With PBEsol, we obtain for In2 N1 P1 Sc4 Y2 [I4/mmm] a transverse elastic wave velocity in the polycrystal of 3.427 km s⁻¹ and a Debye temperature derived from elastic moduli of 406.9 K.

With PBEsol, we obtain for SrCO3 [P21/m] a transverse elastic wave velocity in the polycrystal of 2.723 km s⁻¹ and a Debye temperature derived from elastic moduli of 383.9 K. When SrCO3 (Pnma) is measured, the transverse speed of sound is 2.8 km/s (isotropic average from Brillouin elastic constants).

With rigid-ion Morse (force field), we obtain for Sr3MgCo2O6 [C2] (remark: not the ground state) a transverse elastic wave velocity in the polycrystal of 2.250 km s⁻¹ and a Debye temperature derived from elastic moduli of 301.7 K.

With PBEsol, we obtain for Ag2 As1 Li1 Se3 Te1 [P1] a transverse elastic wave velocity in the polycrystal of 1.222 km s⁻¹ and a Debye temperature derived from elastic moduli of 140.8 K.